DFT results

HSE run on CaZr(AsO₄)₂ in I4̄m2 finished: computed minimum direct band gap = 5.83 eV, mass density = 4.58 g/cm³, decomposition energy (negative if stable) = 23 meV atom⁻¹
r²SCAN run on CuCdGaS₃ in Cm, (100) facet (remark: may be polar) finished: surface energy = 0.59 J/m^2
r²SCAN run on Sc4Co7Ge in P-3m1 finished: cell volume per atom = 14.1 Å3/atom
r²SCAN run on AcAgO₂ in R3̄m finished: shear modulus μ = 21 GPa, tensile modulus = 58 GPa
r2SCAN+rVV10 run on TbCuS₂ in P2₁/c finished: cell volume per atom = 18.4 Å3/atom; vs measured: volume 18.56 Å³/atom (diffraction)
G₀W₀@r2SCAN (with r2SCAN's spin-orbit coupling added) run on Ba9Hg2Te9 in I4/mmm finished: computed smallest direct gap from G0W0 with spin-orbit coupling = 2.20 eV, computed G0W0+SOC direct–fundamental gap difference = 0.30 eV
r²SCAN run on K₃Au₂In₅ in Ibam finished: mass density = 5.94 g/cm³, decomposition energy (negative if stable) = 41 meV atom⁻¹, cohesive energy per atom = 2.43 eV atom⁻¹, Fermi-level density of states = 0.44 per eV per atom
r2SCAN+rVV10 run on K₅Bi₆Te₁₂ in R3̄m, (0001) facet finished: surface energy = 0.22 J/m^2
r2SCAN+rVV10 run on Li2SrCdAs2 in P-3m1 finished: hydrogenic donor binding energy = 10.8 meV, donor Bohr radius = 23.3 angstrom, total (electronic + ionic) dielectric constant ε_0 for screening of a point charge = 27.7
r²SCAN run on Ni5Cu8Te2 in Amm2 finished: mass density = 8.94 g/cm³, decomposition energy (negative if stable) = 38 meV atom⁻¹, cohesive energy per atom = 3.94 eV atom⁻¹, Fermi-level density of states = 0.50 per eV per atom
r²SCAN run on MgPtO₂(OH)₂ in P6₃/m finished: magnetic moment = 0.00 μ_B/atom
r2SCAN+rVV10 run on AgAlI₄ in P4̄2c finished: bulk modulus = 13 GPa
HSE run on LiMgNiSb in F4̄3m finished: mass density = 5.73 g/cm³, decomposition energy (negative if stable) = 83 meV atom⁻¹
r²SCAN run on Ti3O in P-31c finished: formation energy = -1.52 eV atom⁻¹
r2SCAN+rVV10 run on LiCuZn₄In₂Te₈ in P4̄2m finished: mass density = 5.57 g/cm³, decomposition energy (negative if stable) = 7 meV atom⁻¹, cohesive energy per atom = 2.89 eV atom⁻¹
r²SCAN run on Li₂Nb₃Ga₇O₂ in Pmma finished: cell volume per atom = 13.9 Å3/atom